Simulation summary

| Compound | Symmetry | Case | Functional | Result | expt. |
|---|---|---|---|---|---|
| half-Heusler SnPtMn | - | - | r²SCAN | ΔHf -0.56 eV per atom | - |
| paraelectric CsH2PO4 | - | - | HSEsol | G_iso 11.0 GPa; E_iso 28.7 GPa; polycrystalline Poisson's ratio ν 0.307; elastic tensor component C11 100 GPa; elastic tensor component C12 10.5 GPa; elastic tensor component C13 11.0 GPa | - |
| Cr2GeC MAX phase | P6_3/mmc | - | GGA-PBEsol | length of lattice vector a 2.905 angstrom; lattice parameter c 11.881 angstrom | a = 2.954, c = 12.107 Å (295 K, powder XRD) |
| zircon (ZrSiO4) | - | - | revTPSS | elastic tensor component C33 461 GPa; elastic tensor component C44 104 GPa; elastic tensor component C66 44.7 GPa | C33 490 GPa (zircon, single crystal, nonmetamict), C44 113.1 GPa (single crystal, 295 K, adiabatic), C66 48.3 GPa (zircon, single crystal, 298 K, nonmetamict) |
| B2 NiAl | Pm-3m | - | PET-OMAD, Reuss's bound at 300 K, on a structure that the potential relaxed and DFT didn't | bulk elastic modulus 147 GPa | bulk modulus 166 GPa |
| VAlTe2O8 | P2_1/c | - | HSE06, corrected for spin-orbit coupling | theoretical bandgap 4.29 eV | band gap 2.9 eV (UV-vis diffuse reflectance) |
| alpha-Ta5Si3 | - | - | MS2 | ΔHf -0.54 eV per atom | formation enthalpy -76 kcal/mol (298 K) |
| hexagonal TaSi2 | - | - | vdW-DF-cx | length of lattice vector a 4.777 angstrom; lattice parameter c 6.575 angstrom | a = 4.784, c = 6.568 Å |
| B1 BaSe | - | - | HSE | highest Γ phonon frequency (with NAC) 171 cm^-1; ωLO(q → 0) 171 cm^-1 | zone-centre LO phonon 156 cm⁻¹ |
| marcasite-type OsP2 | Pnnm | - | vdW-DF3-opt2 | length of lattice vector a 5.118 angstrom; lattice constant b 5.922 angstrom; lattice parameter c 2.937 angstrom | a = 5.084, b = 5.874, c = 2.904 Å (single crystal, 120 K, single-crystal X-ray diffraction, on the paper's own axes) |
| Sc5Sn3 | P63/mcm | - | GGA-PBE | magnetization M 0.00 μ_B/atom | - |
| Cs2AgF4 | Cmce | - | vdW-DF-cx | theoretical smallest valence-to-conduction band separation at the same k-point 0.43 eV | - |
| C40 VSi2 | P6_422 | - | BLYP | cell volume per atom 13.4 Å^3/atom | volume 12.82 Å³/atom (diffraction) |
| Sn2P2Se6 | P21/c | - | r2SCANh | length of lattice vector a 6.877 angstrom; lattice constant b 7.889 angstrom; lattice parameter c 12.060 angstrom; angle β between lattice vectors a and c 124.22 degrees | a = 6.81, b = 7.679, c = 11.706 Å (diffraction structure determination, on the paper's own axes) |
| L10 PtFe | P4/mmm | - | r2SCANh | length of lattice vector a 2.736 angstrom; lattice parameter c 3.726 angstrom | a = 2.722, c = 3.7 Å (diffraction) |
| AlInP2 | I-42d | structure from r2SCAN relaxation | HSE | theoretical smallest valence-to-conduction band separation at the same k-point 2.35 eV | In0.5Al0.5P (zincblende random alloy, F-43m): smallest direct gap 2.6 eV (film, low-temperature optical absorption) |
| rock-salt CoO | - | - | PBE+U | cell volume per atom 10.0 Å^3/atom | volume 9.65 Å³/atom (diffraction) |
| scheelite-type BaMoO4 | I41/a | - | r2SCAN+rVV10, under hydrostatic pressure | bulk elastic modulus 67 GPa | bulk modulus 56 GPa (scheelite, high-pressure synchrotron powder X-ray diffraction) |
| MnGeP2 chalcopyrite | - | - | SCAN | length of lattice vector a 5.551 angstrom; lattice parameter c 10.608 angstrom | - |
| Li2O | Fm-3m | - | PBE+D3 | elastic tensor component C33 220 GPa; elastic tensor component C44 68.2 GPa; elastic tensor component C66 68.2 GPa | C44 59 GPa (300 K, inelastic neutron scattering) |
| Ba6Al4(B6O13)(B6O14)(BO3)2 | P-1 | - | SCAN | cell volume per atom 12.5 Å^3/atom | volume 12.44 Å³/atom (290 K, diffraction) |
| wurtzite ZnO | P6_3mc | - | r2SCAN+D4 | bulk elastic modulus 153 GPa | bulk modulus 143 GPa (hexagonal, 293 K, polycrystal average from single-crystal data) |
| pseudo-hollandite Cr5TlSe8 | - | - | HSE | theoretical bandgap 0.92 eV | - |
| KZn4(BO3)3 | P2/c | - | PBE0 | ΔHf -2.07 eV per atom | - |